1. InRhNiHf (F-43m, No. 216): SevenNet-0 (machine-learned potential) volume 16.5 Å³ per atom
2. AuRhPt2Ba2B4 (C222, No. 21): PBEsol elastic Debye temperature 284.8 K
3. Sr3Al2O6 (tristrontium aluminate) (I4/mmm, No. 139), +0.8% isotropic strain within the (001) plane: r2SCAN theoretical smallest direct gap 2.813 eV; vs experiment: unstrained Sr3Al2O6 (Pa-3): band gap = 6.3 eV
4. PbGe5Si2 (Pmm2, No. 25): GFN1-xTB (tight binding) (remark: without LO-TO splitting) highest zone-center phonon 315 cm⁻¹
5. PbSnTe2 (R3m): revPBE0 (remark: without LO-TO splitting) highest zone-center phonon 142 cm⁻¹; vs experiment: Pb0.5Sn0.5Te (alloy, cubic rocksalt, Fm-3m): highest zone-centre phonon = 29.04 cm⁻¹ (5 K, inelastic neutron scattering)
6. SnCu2Te3 (Imm2, No. 44), +2% isotropic strain within the (010) plane: PET-OMAD-S (machine-learned potential) (remark: without LO-TO splitting) highest zone-center phonon 174 cm⁻¹
7. LaGaSe2 (P21), at 4 GPa: HSE06 volume 23.5 Å³ per atom
8. MgZn5TeSSe4 (Cm): PBEsol volume 23.3 Å³ per atom
9. Y3PS2 (Immm, No. 71): HSE06 formation energy -2.16 eV per atom
10. HfScYMgO6 (R3, No. 146), -3.6% isotropic strain within the (0001) plane: r2SCAN strain normal to the (0001) plane 3.045 %
11. Mg4CsPAs2 (P4/mmm, No. 123), at 4.5 GPa: r2SCAN (remark: without LO-TO splitting) highest zone-center phonon 347 cm⁻¹
12. NbAg2Au (I4/mmm): optB88-vdW density of states within about 0.2 eV of the Fermi level 0.562 states/eV per atom, mean Fermi velocity 3.541 10⁵ m/s